First-principles data

Compound, Symmetry, System, measured, Theory, Remark, Result
intermetallic AlFe₂, "Fd3̄m, No. 227", -, -, EAM (force field), -, volume per atom 13.7 Å3/atom
MnCoP4, P2/m, -, -, DFT (LDA), -, density of states within about 0.4 eV of the Fermi energy 0.399 states/eV per atom; spin polarization near EF -13.17 %; maximum site-projected spin moment 0.359 Bohr magnetons
high cristobalite (SiO₂), -, -, volume = 15.04 Å³/atom (diffraction), rigid-ion Morse (force field), -, volume per atom 17.0 Å3/atom
InAlAsP, Pmm2, -, -, DFT (PBE), -, harmonic mean of the directional hole effective masses 0.166 m_0
ordered Hf₀.₅Zr₀.₅O₂, "P4̄m2, No. 115", -, -, DFT (PBEsol), -, cell length a 3.569 Å; lattice parameter c 5.154 Å; theoretical density 8.440 g/cm3; mean nearest-neighbour distance 2.067 Å; mean Zr–neighbor distance (4 nearest neighbors) 2.073 Å
NbMoSe₂S₂, "P3m1, No. 156", 4/4 superlattice, -, DFT (LDA), -, volume per atom 18.9 Å3/atom
TiNbSiGe, "Pmm2, No. 25", -, -, DFT (PBE), -, density of states within about 0.4 eV of the Fermi energy 0.594 states/eV per atom
Hf₄CN, "I4̄m2, No. 119", -, -, DFT (PBEsol), -, theoretical density 12.97 g/cm3; mean nearest-neighbour distance 2.226 Å; cell length a 4.487 Å; lattice parameter c 9.409 Å; mean Hf–neighbor distance (3 nearest neighbors) 2.240 Å
wurtzite CdS, P63mc, -, volume = 25.12 Å³/atom (diffraction), DFT (LDA), -, volume per atom 24.1 Å3/atom
gallium telluride (GaTe), -, "nanosheet, bilayer, one layer rotated by 180°, Te directly above Ga", -, HSEsol, -, calculated band-gap energy 1.36 eV
tantalum tungsten nitride (TaWN), "R3̄m, No. 166", 2/2 superlattice, -, PET-OMat-S (machine-learned potential), -, elastic tensor component C44 74.34 GPa
K4Ag2AsP, Amm2, 1 + 1 superlattice, -, PET-OMAD-S (machine-learned potential), -, ΘD (elastic) 206.4 K
GeSb₂Se₄, -, "nanosheet, parallel-stacked bilayer, Se on top of Ge", -, DFT (PBE), doubtful, work function φ 5.58 eV
indium aluminum gallium nitride (In₄AlGaN₆), "Pc, No. 7", 2/2 superlattice, -, PBE+D3, doubtful: the gap is so narrow that the bands may be inverted, electron effective mass m* 0.04 m_0
ordered InSb₀.₇₅As₀.₂₅, "Cm, No. 8", -, -, DFT (PBE), -, mean nearest-neighbour distance 2.782 Å; cell length a 17.10 Å; lattice parameter b 4.609 Å; lattice parameter c 7.966 Å; conventional unit cell angle β 117.7 °; mean In–neighbor distance (4 nearest neighbors) 2.827 Å
HfZrS₂TeSe, "P3m1, No. 156", 2/2 superlattice, -, DFT (r2SCAN), -, density of states within about 0.4 eV of the Fermi energy 0.144 states/eV per atom
tungsten selenide (WSe₂), -, "nanosheet, 180°-twisted bilayer, Se-on-Se stacking", -, r2SCAN+rVV10, -, calculated direct band gap 1.749 eV
Ca₂Mg₂As₂IBr, "Pmm2, No. 25", 1/1 superlattice, -, GLLB-SC, -, calculated band-gap energy 2.82 eV
ordered AlSe₀.₅S₀.₅, -, "nanosheet, bilayer, one layer rotated by 180°, Se directly above S", -, DFT (PBE), -, calculated direct band gap 2.513 eV
TiAu, P-6m2, 1 + 1 superlattice, "TiAu (orthorhombic Pmma): ordered moment = 0.15 μB (for Ti, neutron diffraction)", DFT (LDA), -, density of states within about 0.4 eV of the Fermi energy 1.320 states/eV per atom; spin polarization near EF -0.79 %; maximum site-projected spin moment 0.273 Bohr magnetons
zirconium sulfide (ZrS₂), -, "nanosheet, bilayer, one layer rotated by 180°, S directly above Zr", -, PET-MAD-S 1.6+D3(BJ) (machine-learned potential), -, bilayer E_bind per unit area 0.323 J/m2
InGaSeTe, -, "nanosheet, parallel-stacked bilayer, Se on top of Te", -, PBE0@PBE, -, calculated band-gap energy 1.42 eV
Hf2N2IBr, -, "sheet, two layers, parallel, I over Br", -, HSE06@PBE, -, calculated direct band gap 2.796 eV
Sc2ZrAs2Se2, Pmmm, -, -, AM05, doubtful: it includes the strain energy of another functional's geometry, enthalpy of formation -1.25 eV per atom